Calculated properties

Y2Cu2O2(OH)SeS(0001) slab (P-3m1) | r²SCAN+D4 | γ_surf: 0.11 J/m2
BaHgSe2 (Cmc21) | DFT (r2SCAN) | calculated energy band gap: 2.13 eV [measured: BaHgSe2 (Pmc21): band gap 1.56 eV (optical diffuse reflectance spectroscopy)]
Mg2ZnS3 (Cc) | r²SCAN+rVV10 | mass density: 2.72 g cm⁻³ | energy above the convex hull of competing phases: 48 meV atom⁻¹ | atomization energy per atom: 3.82 eV per atom
Cd2HfO4 (Pbam) | hybrid DFT (HSE06) | calculated energy band gap: 2.93 eV
Mg8Ni15CrO24 (Cmm2) | r²SCAN+U | V/N: 9.2 Å3/atom
CsTiTa2S6 (P-62m) | DFT (r2SCAN) | bulk modulus B_0: 39 GPa
niobium disilicide (Cmcm) | DFT (r2SCAN) | mass density: 5.50 g cm⁻³ | energy above the convex hull of competing phases: 134 meV atom⁻¹ | atomization energy per atom: 5.65 eV per atom | D(E_F): 0.38 per eV per atom [measured: NbSi2 (P6222): density 5.7 g/cm³ (X-ray)]
GdIn7TeSe19 (P21) | r²SCAN+rVV10 | V/N: 29.1 Å3/atom
Na4Cu2Te2S (Cmcm) | DFT (r2SCAN) | magnetization M: 0.00 Bohr magnetons per atom
KGaTe2 (I4/mcm) | DD-r²SCANH with spin-orbit coupling | E_g^dir − E_g (DD-r2SCANH): 0.44 eV
CuNi(CN)4 (Cmcm), (001) surface | DFT (r2SCAN) (remark: on (001), next to Cu and N) | E_a(H2(g) dissociative adsorption, r2SCAN): 1.29 eV | E_ads(dissociated H2, adjacent fragments, r2SCAN): 1.19 eV | E_TS for H2 dissociation in r2SCAN: 1.29 eV
gadolinium aluminate (R-3c) | DFT (r2SCAN) | formation energy from the elements: -3.57 eV per atom [measured: GdAlO3 (perovskite, Pnma): formation enthalpy -1785 kJ/mol (298 K)]